{"compound": "rhombohedral AuPd₂Sr₄", "space_group": "R3̄m, #166", "method": "DFT-r2SCAN", "theoretical density [g/cm3]": 5.959, "mean NN distance [Å]": 3.249, "cell length a [Å]": 5.304, "cell length c [Å]": 26.09, "average distance from the Sr site to the atoms in its nearest-neighbour shell [Å]": 3.252}
{"compound": "orthorhombic CsPo", "space_group": "Pbam, #55", "method": "DFT-PBEsol", "reciprocal of the direction-averaged inverse hole effective mass [m0]": 0.445, "polycrystalline shear modulus in the Voigt-Reuss-Hill approximation [GPa]": 8.27, "E_VRH [GPa]": 20.63, "polycrystalline Poisson's ratio ν (Hill average)": 0.247, "v_L (polycrystal) [km s⁻¹]": 1.969}
{"compound": "monoclinic MoPtSe₄", "space_group": "C2/m, #12", "method": "rVV10", "formation energy per atom [eV atom⁻¹]": -0.24}
{"compound": "monoclinic BiSrO₃", "space_group": "P2₁/c, #14", "system": "+3% biaxial strain in the (010) plane", "method": "M06-HF", "lowest photon energy hν with α ≥ 10 μm⁻¹ [eV]": 7.500, "reflectance R at λ = 589 nm [%]": 9.649, "RI at 589 nm": 1.901, "optical extinction coefficient at a wavelength of 589 nm": 0.000, "RI at 193 nm": 2.272, "optical extinction coefficient at a wavelength of 193 nm": 0.000}
{"compound": "trigonal Pb₂Pd₉Ge", "space_group": "P3̄m1, #164", "method": "PET-OMat-S (machine-learned potential)", "lowest zone-centre optic mode frequency (negative when imaginary) [cm-1]": -38.33}
{"compound": "Ag2MgZrSeS3", "space_group": "Pm", "method": "vdW-DF-cx", "electron effective mass [m0]": 0.55}
{"compound": "monoclinic VTa₂TiS₈", "space_group": "P2/m, #10", "method": "vdW-DF2", "average DOS within approximately ±0.4 eV of the Fermi level [states/eV per atom]": 0.524, "near-E_F spin polarization [%]": 23.53, "maximum spin magnetic moment on a single atom [μB]": 1.317}
{"compound": "tetragonal InPd₅Sc₄", "space_group": "P4/mmm, #123", "method": "SevenNet-l3i5 (machine-learned potential)", "formation energy per atom [eV atom⁻¹]": -0.85}
{"compound": "In2Sn2O5", "space_group": "P-3m1", "system": "on the lattice of In2Zn2O5", "method": "r2SCAN+rVV10", "mean NN distance [Å]": 2.193, "average nearest-neighbor distance at the 6-coordinate Sn site [Å]": 2.381}
{"compound": "tetragonal Ga₄Mn₃PdY₂", "space_group": "P4̄m2, #115", "method": "DFT-HSE06", "calculated bandgap energy [eV]": 0.00}
{"compound": "RuNi2Pt2Pd", "space_group": "P4mm", "method": "DFT-r2SCAN", "calculated bandgap energy [eV]": 0.00}
{"compound": "cubic CrRbCs₂F₆", "space_group": "Fm3̄m, #225", "method": "DFT-r2SCAN", "polycrystalline Poisson's ratio ν (Hill average)": 0.309, "v_L (polycrystal) [km s⁻¹]": 3.727, "polycrystalline transverse sound velocity [km s⁻¹]": 1.958, "θ_D from the mean sound velocity [K]": 243.1}
{"compound": "monoclinic Ru₂PtTiSi₄", "space_group": "Pm, #6", "system": "on the lattice of TiPtNi2Si4", "method": "DFT-r2SCAN", "average DOS within approximately ±0.2 eV of the Fermi level [states/eV per atom]": 0.556}
{"compound": "cubic Ru₇Ti", "space_group": "Fm3̄m, #225", "system": "on the lattice of TiCo7", "method": "DFT-r2SCAN", "average DOS within approximately ±0.2 eV of the Fermi level [states/eV per atom]": 0.763}
{"compound": "γ-GaSe", "system": "+1.6% uniaxial strain along [1-100]", "method": "DD-r2SCANH", "calculated bandgap energy [eV]": 1.94, "expt.": "unstrained GaSe (R3m): band gap = 2.0 eV"}
{"compound": "tetragonal Pt₃ZrSr₂Sb₄", "space_group": "P4̄m2, #115", "system": "-1.2% biaxial strain in the (001) plane", "method": "HSE12s+SOC", "average DOS within approximately ±0.2 eV of the Fermi level [states/eV per atom]": 0.371}